Simulation summary

## trilithium vanadate (No. 139)
DFT-PBEsol results
volume: 8 Å³ per atom
measured: Li3VO4 (Pmn21): volume = 10.65 Å³/atom (diffraction)

## Hf₅C₄P (No. 71)
HISS results
density of states within about 0.2 eV of the Fermi level: 0.112 states/eV per atom